First-principles data

formula	symmetry	case	theory	remark	result	experiment
monoclinic SnHf<sub>2</sub>SiO<sub>8</sub>	P2/m, No. 10	-	hybrid DFT (HSE06)	-	density 7.785 g/cm³; mean distance to the nearest neighbour 1.940 Å; lattice constant a 4.643 Å; lattice constant b 3.099 Å; lattice constant c 9.369 Å; β of the conventional cell 91.53 °	-
trigonal BaInGe	P3m1, No. 156	-	BLYP	-	density of states within about 0.2 eV of the Fermi level 0.458 states/eV per atom; mean Fermi velocity 5.456 10⁵ m/s	-
rhombohedral Si<sub>3</sub>H<sub>12</sub>GaN	R3m, No. 160	-	r²SCAN+D3(BJ)	-	energy of formation -0.07 eV per atom	-
cubic Rb<sub>2</sub>CsIrO<sub>6</sub>	Fm-3m, No. 225	-	mBJ	-	mean electron mass 2.55 electron masses	-
tetragonal SrIn<sub>2</sub>Se<sub>4</sub>	I422, No. 97	-	optB88-vdW	-	lowest optical phonon at the zone centre (negative if imaginary) 41.86 cm⁻¹	-
Pb2CdSe2Te	P3m1	-	BEEF-vdW	-	hole mass (harmonic mean over directions) 0.653 m_e; shear modulus (Hill average) 15.99 GPa; Young's modulus (Hill average) 42.73 GPa; elastic constant C11 63.03 GPa; elastic constant C12 33.69 GPa	-
monoclinic Ba<sub>2</sub>Hf<sub>3</sub>S<sub>8</sub>	C2/m, No. 12	-	DFT (LDA)	-	volume 25.6 Å³ per atom	-
HfSi3O8	C2/m	-	hybrid DFT (HSE06)	-	calculated smallest direct gap 5.314 eV	-
ZnSe	-	-	DFT (r2SCAN)	-	mean lattice thermal conductivity at 300 K 20.38 W/(m K); mean lattice thermal conductivity at 300 K with a single isotope of each element 21.63 W/(m K)	thermal conductivity 18 W/(m K) (300 K, CVD material)
rhombohedral NaBa<sub>2</sub>TlI<sub>6</sub>	R3, No. 146	-	hybrid DFT (HSE06)	-	calculated band gap 4.54 eV	-
tetragonal FeGa<sub>2</sub>Se<sub>4</sub>	I-4, No. 82	-	hybrid DFT (HSE06)	doubtful: it includes the strain energy of another functional's geometry	energy of formation -0.69 eV per atom	-
rhombohedral Au<sub>3</sub>AgZn<sub>4</sub>	R-3m, No. 166	[0001]–[11-20] shear strain: +3.38%	PET-OMat-S (machine-learned potential)	-	energy relative to the unstrained cell 0.945 meV/atom; shear stress 0.545 GPa	-
tetragonal Ti<sub>3</sub>Cu<sub>4</sub>	I4/mmm, No. 139	+1% strain along [001], no Poisson relaxation	hybrid DFT (HSE06)	-	density of states within about 0.2 eV of the Fermi level 0.309 states/eV per atom; spin polarisation near the Fermi level -3.24 %; largest spin moment on one atom 0.581 μB; energy relative to the unstrained cell 0.838 meV/atom; uniaxial stress, positive in tension 1.998 GPa	unstrained Ti3Cu4 (I4/mmm): ordered moment 0.17 μB (single crystal, for Ti, 5 K, single-crystal neutron diffraction)
rhombohedral perovskite BiAlO<sub>3</sub>	-	-	HSE06+BSE	-	refractive index at 589 nm with excitons 2.586	-
tetragonal AgLa<sub>2</sub>Y	I-4m2, No. 119	-	mBEEF	-	energy of formation 0.01 eV per atom	-
trigonal In<sub>4</sub>P<sub>2</sub>AsSb	P3m1, No. 156	-	PET-OMAD-S (machine-learned potential)	without LO-TO splitting	top optical phonon 309 cm⁻¹	-
A15 Mo<sub>3</sub>Ir	-	pressurized to 7.5 GPa	WC	-	density of states within about 0.2 eV of the Fermi level 1.094 states/eV per atom	-
tetragonal CsK<sub>2</sub>Br<sub>3</sub>	I4/mmm, No. 139	-	DFT (PBEsol)	-	energy of formation -1.85 eV per atom	-
Al3As2Sb	I-4m2	+2.25% biaxial strain in the (110) plane, other dimensions held	DFT (r2SCAN)	-	energy relative to the unstrained cell 11.59 meV/atom; mean in-plane stress, positive in tension 3.161 GPa	-
rhombohedral Pd<sub>2</sub>CuSn<sub>4</sub>	R-3m, No. 166	+0.8% equibiaxial strain in (10-10)	DFT (r2SCAN)	without LO-TO splitting	top optical phonon 206 cm⁻¹	-
tetragonal Fr<sub>2</sub>KBiH<sub>2</sub>F<sub>4</sub>	I4/mmm, No. 139	-	DFT (r2SCAN)	-	energy of formation -1.87 eV per atom	-
rhombohedral AgGeP	R3m, No. 160	-	r²SCAN+rVV10	-	volume 19.1 Å³ per atom	-
hexagonal NaBC	P6<sub>3</sub>/mmc, No. 194	+3% equibiaxial strain in (0001)	DFT (PBEsol)	doubtful	mean electronic relative permittivity 9.049; long-wavelength refractive index (mean over directions) 3.008	-
monoclinic Rb<sub>2</sub>Hg<sub>2</sub>TeSe	C2/m, No. 12	-	DFT (r2SCAN)	-	mean distance from the Rb site to its first shell of neighbours 3.673 Å	-